When the lanthanum aluminum silicide LaAlSi (space group I4_1md, no. 109) is calculated with LDA, the unit-cell parameter a is 4.245 Å, the unit-cell parameter c is 14.55 Å, the calculated density is 4.916 g/cm3 and the mean nearest-neighbor separation is 2.688 Å. When it is measured, a = 4.308, c = 14.662 Å (body-centered tetragonal, LaPtGe-type, powder x-ray diffraction).
We ran PBEsol on the cadmium zinc sulfide Cd5ZnS6 (space group P3m1, no. 156) and found that its unit-cell parameter a is 4.059 Å, its unit-cell parameter c is 19.99 Å, its calculated density is 4.773 g/cm3, its mean nearest-neighbor separation is 2.469 Å, its shortest bond length from S to its first coordination sphere is 2.323 Å and its longest S–X distance (X = first-shell neighbor) is 2.525 Å.
When rutile-type IrO2 ((110) biaxial strain, ε = -1%) is calculated with r2SCAN, the unit-cell parameter a is 4.497 Å, the unit-cell parameter c is 3.146 Å, the calculated density is 11.70 g/cm3, the mean nearest-neighbor separation is 1.959 Å, the shortest bond length from Ir to its first coordination sphere is 1.945 Å and the longest Ir–X distance (X = first-shell neighbor) is 1.998 Å. Experiment gives unstrained IrO2 (rutile, P42/mnm) a = 4.49, c = 3.14 Å. Experiment gives unstrained IrO2 (tetragonal, P42/mnm) a density of 11.7 g/cm³ (298 K).
When ordered Zr0.5Ti0.5N (space group P4/mmm, no. 123) is calculated with PBEsol, the unit-cell parameter a is 3.118 Å, the unit-cell parameter c is 4.398 Å, the calculated density is 6.489 g/cm3 and the mean nearest-neighbor separation is 2.199 Å.
We ran PBEsol on the tungsten nitride WN (space group P6_3mc, no. 186) ((0001) biaxial strain, ε = -2.4%) and found that its unit-cell parameter a is 2.820 Å, its unit-cell parameter c is 6.524 Å, its calculated density is 14.62 g/cm3, its mean nearest-neighbor separation is 2.003 Å, its shortest bond length from W to its first coordination sphere is 2.003 Å and its longest W–X distance (X = first-shell neighbor) is 2.058 Å. As measured, unstrained WN (phase not stated) has a density of 15940 kg/m³.
When ordered Ga0.5Al0.5P (space group P-4m2, no. 115) (at p = 1.5 GPa) is calculated with r2SCAN, the unit-cell parameter a is 3.846 Å, the unit-cell parameter c is 5.433 Å, the calculated density is 3.278 g/cm3, the mean nearest-neighbor separation is 2.354 Å, the shortest bond length from P to its first coordination sphere is 2.354 Å and the longest P–X distance (X = first-shell neighbor) is 2.354 Å.
We ran PBEsol on BVO4 (space group I-4, no. 82) and found that its unit-cell parameter a is 4.991 Å, its unit-cell parameter c is 7.264 Å, its calculated density is 2.308 g/cm3, its mean nearest-neighbor separation is 1.501 Å, its shortest bond length from O to its first coordination sphere is 1.460 Å and its longest O–X distance (X = first-shell neighbor) is 1.460 Å.
We ran PBEsol on ordered Ge0.25Si0.75 (space group P3m1, no. 156) and found that its unit-cell parameter a is 3.870 Å, its unit-cell parameter c is 6.395 Å, its calculated density is 3.140 g/cm3 and its mean nearest-neighbor separation is 2.371 Å.